At the r2SCAN0 level, IrPS (P2_13, no. 198) shows a calculated energy gap of 3.56 eV.

According to DFT (r2SCAN), BeZnTeSe (P1, no. 1) has a calculated energy gap of 2.19 eV.

At the hybrid DFT (HSE06) level, BaSrAgBi (F-43m, no. 216) (+1.5% isotropic strain within the (111) plane) shows a calculated energy gap of 0.23 eV.

At the hybrid DFT (HSE06) level, Ca4Cd (P-1, no. 2) shows a calculated energy gap of 0.00 eV.

At the DFT (PBEsol) level, MgZrIrMn (F-43m, no. 216) shows a calculated energy gap of 0.00 eV.

At the hybrid DFT (HSE06) level, epsilon1-Cu3Ge (Pmmn) shows a calculated energy gap of 0.00 eV.

At the M11 level, ZrSiC2 (P6_3mc, no. 186) (-2.25% isotropic strain within the (0001) plane) shows a calculated energy gap of 5.76 eV.

According to r2SCANh, wurtzite-derived Mg2SbN3 (Cmc21) (-0.8% uniaxial strain along [001]) has a calculated energy gap of 2.64 eV.

At the hybrid DFT (HSE06) level, Sc2PtAg (P4/mmm, no. 123) shows a calculated energy gap of 0.00 eV.

At the TM level, Ba2MnZn2As2O2 (I4/mmm, no. 139) shows a calculated energy gap of 0.00 eV.

At the DFT (r2SCAN) level, Ag2PbSe2Te (Cmc2_1, no. 36) shows a calculated energy gap of 0.00 eV.

According to DFT (PBEsol), Cs2TeBr4I2 (C2/m) (remark: doubtful: it relaxed to a cell whose proportions differ from the given one's by over 8%) has a calculated energy gap of 1.41 eV. When Cs2TeBr4I2 (alloy, Fm-3m) is measured, the optical gap is 1.73 eV (300 K, UV-visible absorption onset).

According to hybrid DFT (HSE06), low cristobalite (SiO2) has a calculated energy gap of 7.34 eV. Experiment gives SiO2 (quartz, P3121) a band gap of 9.0 eV (approximate).

According to evGW0@r2SCAN, Al3NAs2 (I-4m2, no. 119) (+4.5% isotropic strain within the (001) plane) has a calculated energy gap of 1.85 eV.

At the DFT (LDA) level, BaCu2As2 (P4/nmm) shows a calculated energy gap of 0.00 eV.

At the hybrid DFT (HSE06) level, HfSiO4 (I4_1/amd, no. 141) (+1% isotropic strain within the (100) plane) shows a calculated energy gap of 7.07 eV. As measured, unstrained HfSiO4 (amorphous) has a band gap of 6.0 eV.

According to hybrid DFT (HSE06), KClF6 (R-3) (+1.5% uniaxial strain along [11-20]) has a calculated energy gap of 4.43 eV.

At the hybrid DFT (HSE06) level, RbSi2N2I3 (Pmmn, no. 59) shows a calculated energy gap of 0.00 eV.

According to hybrid DFT (HSE06), fergusonite LuNbO4 (C2/c, no. 15) has a calculated energy gap of 5.23 eV.

At the HSE12 level, InGa4P2Bi3 (R3m, no. 160) shows a calculated energy gap of 0.00 eV.

According to GW (G0W0 from HSE06), YScGa2O4Se2 (I4mm, no. 107) has a calculated energy gap of 3.01 eV.

According to hybrid DFT (HSE06), CsRbSe (P4_2/mmc, no. 131) has a calculated energy gap of 2.46 eV.

According to DFT (r2SCAN), ScNi4Zn (F-43m) has a calculated energy gap of 0.00 eV.

According to HSEsol+SOC, La2HfO5 (Cmcm, no. 63) has a calculated energy gap of 4.93 eV.